Task: estimate the MACE-MPA-0 (machine-learned potential) result for As2B3Sb (P3m1) (-0.8% uniaxial strain along [0001]).
Answer: volume 15.3 Å³/atom

Task: estimate the GGA-PBE result for ordered AlAs0.75Sb0.25 (Cm) (-0.5% biaxial strain in the (010) plane).
Answer: computed band gap 1.02 eV

Task: estimate the PET-OMat-S (machine-learned potential) result for Co3InPbS2 (R-3m).
Answer: bulk modulus 80 GPa

Task: estimate the DFT-LDA result for CoLiSc2 (Fm-3m).
Answer: elastic constant C44 21.37 GPa, Poisson's ratio (Hill average) 0.354, longitudinal speed of sound in a polycrystal 5.662 km/s, transverse speed of sound in a polycrystal 2.690 km/s and elastic Debye temperature 363.4 K

Task: estimate the GGA-PBE result for ordered Sc0.875In0.125N (P2/m) (-3.6% uniaxial strain along [001], other dimensions held).
Answer: mean distance to the nearest neighbour 2.222 Å, shortest distance from N to its first shell of neighbours 2.197 Å and longest distance from N to its first shell of neighbours 2.336 Å

When unstrained Ag2O (Pn-3m) is measured, the highest zone-centre phonon is 540 cm⁻¹ (powder, 300 K, far-infrared absorption).
Q: What does PET-OMat-S (machine-learned potential) give for cubic Ag2O (Pn-3m) (-0.8% uniaxial strain along [110]) (remark: without LO-TO splitting)?
A: The highest zone-center phonon is 529 cm-1.

Task: estimate the r2SCAN meta-GGA result for Pb4SSeTe2 (Pmm2).
Answer: computed smallest direct gap 0.737 eV

Q: What does DFT-LDA give for cubic CsF3Pb (Pm-3m) (+2% biaxial strain in the (001) plane, other dimensions held)?
A: The energy relative to the unstrained cell is 5.915 meV/atom and the mean in-plane stress, positive in tension is 2.579 GPa.

Task: estimate the GGA-PBE result for Cs2Ge3O9Ti (P63/m) (+0.75% biaxial strain in the (0001) plane).
Answer: strain normal to the (0001) plane -0.383 %

Task: estimate the GGA-PBEsol result for Pt3Sn7 (Im-3m).
Answer: volume 22.3 Å³/atom

Q: What does GGA-PBEsol give for CuH2N (I-4) (at 2 GPa)?
A: The volume is 9.4 Å³/atom.

Q: What does GGA-PBEsol give for ordered PbSe0.5Te0.5 (P-4m2)?
A: The density is 6.046 g/cm³, the mean distance to the nearest neighbour is 2.983 Å, the lattice constant a is 4.959 Å, the lattice constant c is 6.936 Å and the mean distance from the Pb site to its 4 nearest neighbours is 3.028 Å.